DFT results

compound	symmetry	system	experiment	theory	remark	result
Cd7Si	P4/mmm	-	-	DFT-PBE	-	D(E) averaged from about 0.2 eV below to about 0.2 eV above EF 0.350 states/eV per atom
ordered Ga₀.₇₅Al₀.₂₅Te₀.₁₂₅Se₀.₈₇₅	P3m1	under 2 GPa	-	PBE+D3(BJ)	-	effective mass of electrons 0.33 m0
FeNi₃	Cmmm	constrained to the PdNi₃ lattice	-	DFT-PBEsol	-	average distance from each atom to its closest neighbor 2.532 Å; mean distance between the iron site and the 12 closest atoms 2.539 Å
BiTaTe₄	P6̄m2	uniaxially strained by -2.25% along [112̄0], zero transverse strain	-	rev-vdW-DF2	-	D(E) averaged from about 0.2 eV below to about 0.2 eV above EF 0.865 states/eV per atom; E_strain 1.820 meV/atom; σ_uniaxial (tensile > 0) -0.719 GPa
ordered CuIn₀.₅Ga₀.₅O₂	P3̄m1	under 9 GPa	-	DFT-HSE06	-	calculated smallest direct gap 3.261 eV
AlGaN2	P4/mmm	on the lattice of ScGaN2	-	HSEsol	-	calculated energy band gap 1.20 eV
CrMoCN	Cm	-	-	DFT-PBEsol	-	calculated energy band gap 0.00 eV
C1b MnNiSb	-	-	-	DFT-PBEsol	without LO-TO splitting	highest optical phonon frequency at Γ 241 cm^-1
Li3Zr2Ir3B	R3m	-2.25% uniaxial strain along [0001]	-	DFT-PBEsol	-	D(E) averaged from about 0.2 eV below to about 0.2 eV above EF 0.579 states/eV per atom; E_strain 4.488 meV/atom; σ_uniaxial (tensile > 0) -4.431 GPa
NbAlCoNi	Pmmm	constrained to the NbRuCoNi lattice	-	DFT-PBEsol	-	lowest Γ-point phonon frequency excluding acoustic modes (imaginary reported as negative) 120.4 cm^-1
cuprite Cu₂O	-	-	highest zone-centre phonon = 605 cm⁻¹ (cuprite, single crystal, infrared reflectance with Kramers-Kronig transformation)	PET-OMat-S (machine-learned potential)	without LO-TO splitting	highest optical phonon frequency at Γ 618 cm^-1
AgCuAu₂Sn₂	Cmcm	-1.2% isotropic strain within the (001) plane	-	DFT-r2SCAN	-	D(E) averaged from about 0.4 eV below to about 0.4 eV above EF 0.292 states/eV per atom; average in-plane normal stress (+ tensile, − compressive) -2.054 GPa